BaLuCuFeO5 [P4mm] (-0.75% uniaxial strain along [110]) was studied in hybrid DFT (HSE06) (remark: not the ground state), where its calculated Eg equals 0.0 eV. Ge3Si3N8 [R3] (-0.75% biaxial strain in the (0001) plane) was studied in hybrid DFT (HSE06), where its calculated Eg equals 4.8 eV. Within SOGGA, C₅FeO₅ [C2/c] (under 4 GPa) is found to have a me* of 3.88 mₑ. ordered Si₀.₅Ge₀.₅ [P3̄m1] was studied in AM05, where its volume equals 22 Å³ per atom. Within optB86b-vdW, MgZrRhIn [F4̄3m] is found to have a volume of 18 Å³ per atom. GaAl3P2Sb2 [Amm2] was studied in optB88-vdW (remark: doubtful), where its me* equals 0.13 mₑ. W₅SiN₆ [P3m1] was studied in MACE-MPA-0 (machine-learned potential), where its volume equals 11 Å³ per atom. SbOBr (antimony oxybromide) [P4/nmm] was studied in r2SCAN+D4, where its energy at which optical absorption first reaches 10 per micrometre equals 3.325 eV, its 589 nm reflectivity equals 22.76 %, its optical constant n at 589 nm equals 2.824, its Im(ñ) at 589 nm equals 0.000, its optical constant n at 193 nm equals 1.521 and its Im(ñ) at 193 nm equals 2.114. Within DFT (r2SCAN), BeZn4S3Se2 [I-4m2] is found to have a hole effective mass (harmonic mean over directions) of 0.417 mₑ. In₅GaP₃Sb₃ [P3m1] (uniaxial strain ∥ [0001]: -1.2%) was studied in SG4, where its volume equals 29 Å³ per atom. Within r2SCAN+D3(BJ), VHfTaS₆ [R3] (using the VHfTaSe₆ cell parameters) is found to have a net spin moment of 0.2 μ_B/atom. CuAl₂AsSe₂ [I4̄m2] (using the CuAl₂PSe₂ cell parameters) was studied in MS-B86bl, where its hole effective mass (harmonic mean over directions) equals 0.425 mₑ. In experiments on Ga3AlN4 (alloy, P63mc), the band gap is 3.95 eV (film, 106 nm, 300 K, spectroscopic ellipsometry). Within GLLB-SC, Ga3AlN4 [P3m1] (-1.6% uniaxial strain along [0001]) is found to have a calculated direct gap Eg,dir of 3.881 eV. Within MS2, PbHg₂SeTe₂ [P3m1] is found to have a calculated direct gap Eg,dir of 0.309 eV. Within DD-r2SCANH, LaTaO₄ (lanthanum tantalate) [Pbca] ((001) biaxial strain, ε = -2.4%) is found to have a calculated direct gap Eg,dir of 5.002 eV. Within DFT (PBEsol), Fe7Ni [Pmmm] is found to have a net spin moment of 2.1 μ_B/atom. stannite Cu₂CdSiTe₄ [I4̄2m] ((110) biaxial strain, ε = +1.2%) was studied in DFT (r2SCAN), where its calculated Eg equals 0.6 eV. Mn₃Si (trimanganese silicide) [Pm3̄n] (using the Mo₃Si cell parameters) was studied in OFR2, where its net spin moment equals 2.5 μ_B/atom. Within PET-OMAD-S (machine-learned potential), Sc3RhPd2Ga3 [P-62m] is found to have a volume of 17 Å³ per atom. Within DFT (r2SCAN), SrPbTeO₆ [P312] is found to have a me* of 0.44 mₑ. Within PET-OMAD-S (machine-learned potential), In2Ga5P6Sb [R3m] is found to have a volume of 23 Å³ per atom. A freestanding sheet of SnS₂ (tin disulfide) (+1% equibiaxial in-plane strain) was studied in HSE06@PBE, where its CBM depth below vacuum equals 5.0 eV. Within DFT (r2SCAN), Pd₆AuAg [P4/mmm] is found to have a crystal density of 12.65 g/cm3, an average distance from each atom to its closest neighbor of 2.794 Å, a lattice parameter a of 3.955 Å, a c-axis length of 7.916 Å and an average nearest-neighbor distance at the 12-coordinate Ag site of 2.794 Å. Within DFT-LDA, Cu2PbS2Te [Imm2] is found to have a N(E) within ~0.2 eV of EF of 0.730 states/eV per atom.